First-principles data

monoclinic palladium platinum boride PdPtB (P2/m), +2.25% biaxial strain in the (001) plane by PBEsol => volume 13 Å³/atom
W3Pt (Pm-3n) by TPSS => volume 16 Å³/atom
C6H18N8O6S2 (P-1), -1.2% biaxial strain in the (001) plane by HSE06+D3 => volume 9 Å³/atom; vs experiment: unstrained C6H18N8O6S2 (P-1): volume = 9.19 Å³/atom (100 K, diffraction)
monoclinic AgZn2GaS2Se2 (Cm) by r2SCAN => volume 22 Å³/atom